DFT results

At the r2SCAN level, rhombohedral V4C3N (#166) shows a shear modulus of 180 GPa and a Young's modulus of 456 GPa. According to HSE06, rhombohedral ordered Li3Se0.5S1.5 (#148) has a calculated band gap of 3.3 eV. At the r2SCAN level, Rb8Ag2WS8 (C2) shows a net moment of 0.0 μB/atom. According to r2SCAN+rVV10, Mg5Se3S2 (P63/mmc) has a net moment of 0.0 μB/atom. According to r2SCAN, orthorhombic SrFeN (#63) has a bulk modulus of 57 GPa. At the r2SCAN+rVV10 level, monoclinic TiV2S7 (#11) (remark: the magnetic order is undecided) shows a net moment of 0.2 μB/atom. According to HSE06, orthorhombic TcTe2O6 (#59) has a calculated band gap of 2.0 eV. According to r2SCAN, a (111) slab of cubic barium cobaltite (remark: perhaps lowered by a distortion) has a surface energy of 0.6 J/m2. Measurements on CoSe (P63/mmc) find a volume of 15.12 Å³/atom (diffraction). According to r2SCAN+rVV10, tetragonal cobalt(II) selenide has a volume of 18 Å³/atom. At the r2SCAN+rVV10 level, WOSe (Imm2) shows a calculated least direct gap of 1.66 eV. At the r2SCAN level, tetragonal MnAl2Si (#136) shows a density of 3.76 g/cm³, an energy above competing phases of 86 meV/atom and a cohesive energy of 3.93 eV/atom. In experiments on TiO2 (phase not stated), the ionisation energy is 7.3 eV. According to r2SCAN, a (111) slab of titanium dioxide-II has an ionization energy of 7.5 eV. According to r2SCAN, RuNb2O5 (Imm2) has a net moment of 0.0 μB/atom. At the r2SCAN level, orthorhombic CsBiMoSe5 (#53) shows an energy of formation of -0.6 eV/atom. At the PBEsol level, orthorhombic CoV2N3 (#38) shows a volume of 8 Å³/atom. According to r2SCAN, W2FePd (P-1) has a volume of 15 Å³/atom.